Computed values

Compound & Symmetry & System & observed & Theory & Remark & Highest zone-center phonon frequency [cm⁻¹] \\
\hline
cubic TaRuSb & F$\bar{4}$3m, #216 & - & - & PBEsol & without LO-TO splitting & 235 \\
trigonal HfWCN & P3m1, #156 & - & - & MACE-MPA-0 (machine-learned potential) & without LO-TO splitting & 433 \\
hexagonal close-packed rhenium & - & (0001) plane strained biaxially by -1.2% & - & PET-MAD-S 1.6 (machine-learned potential) & without LO-TO splitting & 130 \\
Nowotny–Juza lithium zinc phosphide & - & - & highest zone-centre phonon = 363 cm⁻¹ (Raman scattering) & PBEsol & without LO-TO splitting & 379 \\
rock-salt scandium monosulfide & - & - & - & LDA & without LO-TO splitting & 338 \\
trigonal ordered Ga$_{0.5}$Al$_{0.5}$P & P3m1, #156 & - & - & RPBE & without LO-TO splitting & 416 \\
AlBAs2 & R3m & at 5 GPa & - & PBEsol & without LO-TO splitting & 658 \\
CsCl-type ruthenium aluminide & - & - & - & PET-OMAD-S (machine-learned potential) & without LO-TO splitting & 317 \\